Compound	Space group	Case	Method	Remark	Result	experiment
Al3GaSb4	R3m	-	r²SCAN	without LO-TO splitting	highest Γ-point phonon frequency 329 cm⁻¹	-
LiCuInAlTe4	I-4	-	HSE06	-	atomic volume 30 A^3/atom	-
CoAgSe2	C2/m	-	MACE-MPA-0+D3(BJ) (machine-learned potential)	-	max. Γ phonon freq. (computed cell) 256.4 cm⁻¹	-
As2OSe2	C2/m	-	rSCAN	-	calculated energy gap 1.3 eV	-
ZnNi2Pd	P4/mmm	-	MACE-MPA-0 (machine-learned potential)	without LO-TO splitting	highest Γ-point phonon frequency 228 cm⁻¹	-
CsIF6	R-3	+1% isotropic strain within the (10-10) plane	r²SCAN	-	wavenumber of the lowest-lying optical phonon at the Brillouin zone centre (negative if imaginary) -81.04 cm⁻¹; ε∞ (isotropic average) 2.313; static refractive index n(0) averaged over directions 1.521	-
SrN6	Fddd	under an applied pressure of 7.5 GPa	HSE06	-	longest Sr–neighbour distance in the first coordination sphere 2.634 angstrom; change in cell volume -13.94 %	-
In5P2As3	Cm	-	r2SCAN0	-	calculated direct gap Eg,dir 1.666 eV	In5P2As3 (alloy, F-43m): band gap 0.79 eV (film, 77 K, photoluminescence)
Hg2Li2Fr2Te3Se	C2	-	r2SCAN+D3(BJ)	-	directionally averaged hole effective mass (harmonic mean) 0.429 mₑ	-
Ti2NbHfN4	I4/mmm	-	PBEsol	-	C33 668.1 GPa; C44 131.7 GPa; VRH Poisson's ratio 0.254; isotropic aggregate VP 7.908 km s⁻¹; polycrystalline transverse sound velocity 4.543 km s⁻¹; Debye temperature (elastic) 692.5 K	-
MoTiSiC3	P3m1	-	r²SCAN	-	calculated energy gap 0.0 eV	-
Mg4Te7O	R3	-	HSE06	-	calculated energy gap 1.1 eV	-